Computed values

Crystal & Symmetry & Functional & Volume per atom [A^3/atom] & experimental value \\
\hline
orthorhombic CrSi & #19 & PBEsol & 12 & CrSi (P213): volume 12.33 Å³/atom (diffraction) \\